Simulation summary

F<sub>5</sub>LiPb in C2/c was studied in r2SCANh, where its theoretical band gap equals 4.87 eV.
AgInS<sub>4</sub>Sn in Imma was studied in DFT (r2SCAN), where its theoretical band gap equals 0.92 eV.
Hf<sub>3</sub>Lu<sub>4</sub>O<sub>12</sub> in P-1 was studied in GW (G0W0@r2SCAN), where its theoretical band gap equals 6.70 eV.
Within hybrid DFT (HSE06), Sc2OSe2 in Pnma is found to have a theoretical band gap of 2.11 eV.
Ag3AlF6 in C2/m was studied in r2SCAN+rVV10, where its theoretical band gap equals 1.73 eV.
Within r2SCAN+U, Fe<sub>5</sub>O<sub>8</sub>Si in R3m is found to have a theoretical band gap of 0.86 eV.
monoclinic CrF<sub>3</sub>K was studied in r2SCAN+U, where its theoretical band gap equals 2.10 eV.
tetragonal Cu3BS4 in I-42m was studied in hybrid DFT (HSE06), where its theoretical band gap equals 0.00 eV.
Within hybrid DFT (HSE06), two-layer pseudowollastonite (CaO<sub>3</sub>Si) is found to have a theoretical band gap of 6.54 eV.
CuNa<sub>2</sub>P in Cmcm was studied in hybrid DFT (HSE06), where its theoretical band gap equals 1.31 eV.
Within hybrid DFT (HSE06), Li4Fe3AlO8 in R-3m is found to have a theoretical band gap of 2.70 eV.
Within DFT (r2SCAN), Nb4Co4Si7 in I4/mmm is found to have a theoretical band gap of 0.00 eV.
Mg<sub>2</sub>O<sub>6</sub>SbSc in R3 was studied in G0W0 with spin-orbit coupling, where its theoretical band gap equals 6.18 eV.
H<sub>3</sub>MgNa in Pnma was studied in hybrid DFT (HSE06), where its theoretical band gap equals 4.53 eV.
AlSb in F-43m was studied in hybrid DFT (HSE06), where its theoretical band gap equals 1.78 eV. Measurements on it find a band gap of 1.63 eV (300 K, bulk).
Within hybrid DFT (HSE06), MgSe<sub>14</sub>Si<sub>2</sub>Y<sub>6</sub> in P3 is found to have a theoretical band gap of 2.74 eV.
Si2SeS in P21/m was studied in r2SCAN+rVV10, where its theoretical band gap equals 0.00 eV.
CoC6H2O4N2·4H2O in C2/c was studied in r2SCAN+rVV10, where its theoretical band gap equals 1.76 eV.
CuN3 in I41/amd was studied in hybrid DFT (HSE06), where its theoretical band gap equals 2.04 eV. Experimentally, CuN3 (I41/a) has a band gap of 4.17 eV.
Ca2Ru2O7 in Fd-3m was studied in hybrid DFT (HSE06), where its theoretical band gap equals 0.93 eV.
Within hybrid DFT (HSE06), Ba<sub>3</sub>O<sub>7</sub>Sr<sub>4</sub> in R-3m is found to have a theoretical band gap of 4.05 eV.
Within r2SCAN+rVV10, CdBeS2 in Pna21 is found to have a theoretical band gap of 3.03 eV.
Within hybrid DFT (HSE06), monoclinic KMnO4 in P2_1/c is found to have a theoretical band gap of 3.23 eV.
Within DFT (r2SCAN), Y2Fe2Cl in P63/mmc is found to have a theoretical band gap of 0.00 eV.
Mg<sub>2</sub>Rb<sub>2</sub>S<sub>3</sub> in C2/m was studied in hybrid DFT (HSE06), where its theoretical band gap equals 3.39 eV.
Na2H2P2O7·6H2O in C2/c was studied in HSE06+D3, where its theoretical band gap equals 7.29 eV.
AgFe2GaTe4 in I-42m was studied in hybrid DFT (HSE06), where its theoretical band gap equals 1.93 eV.
Within hybrid DFT (HSE06), Ga2O3 in Cc is found to have a theoretical band gap of 3.88 eV. Measurements on Ga2O3 (monoclinic, C2/m) find a band gap of 4.9 eV.
Within r2SCAN+U, CrErO<sub>3</sub> in Pnma (remark: 4f levels left out) is found to have a theoretical band gap of 3.01 eV. Experimentally, it has an optical gap of 3.28 eV (from a Tauc plot for a direct gap, at an unstated temperature, by diffuse reflectance, on a powder).
Within r2SCAN+rVV10, MnSTe in P3m1 is found to have a theoretical band gap of 0.00 eV.
AgCuF<sub>3</sub> in P2<sub>1</sub>/c was studied in r2SCAN+U+rVV10, where its theoretical band gap equals 2.15 eV.
Bi2Pt2O7 in Fd-3m was studied in GW (G0W0@r2SCAN), where its theoretical band gap equals 1.97 eV.